DFT results

With r2SCAN+U, we obtain for monoclinic NaMnO2 a bulk modulus K of 105 GPa.
Calculations on Cr2VO6 [P42/mnm] with DFT (r2SCAN) yield a bulk modulus K of 243 GPa.
When Sr3Ir2O7 (I4/mmm) is measured, the bulk modulus is 157 GPa (298 K, synchrotron powder XRD in diamond anvil cell). With r2SCAN+rVV10, we obtain for Sr3Ir2O7 [P2/c] a bulk modulus K of 160 GPa.
With DFT (r2SCAN), we obtain for CaYb2O4 [Pnma] a bulk modulus K of 120 GPa.
Calculations on Ti6O [P-31m] with DFT (r2SCAN) yield a bulk modulus K of 142 GPa.
Calculations on Cs2CaF4 [I4/mmm] with DFT (r2SCAN) yield a bulk modulus K of 38 GPa.
Calculations on CaMg2As2 [P-3m1] with r2SCAN+rVV10 yield a bulk modulus K of 56 GPa.
With DFT (r2SCAN), we obtain for Bi3Cu4InW8O32 [P-1] a bulk modulus K of 93 GPa.